First-principles data

| compound | symmetry | functional | V/N [Å³ per atom] | experiment |
|---|---|---|---|---|
| GeO2 | P6322 | PET-OMat-S+D3(BJ) (machine-learned potential) | 17.6 | GeO2 (P42/mnm): volume = 9.26 Å³/atom (diffraction) |
| NbMoPt2 | Pm | MACE-MPA-0 (machine-learned potential) | 15.9 | - |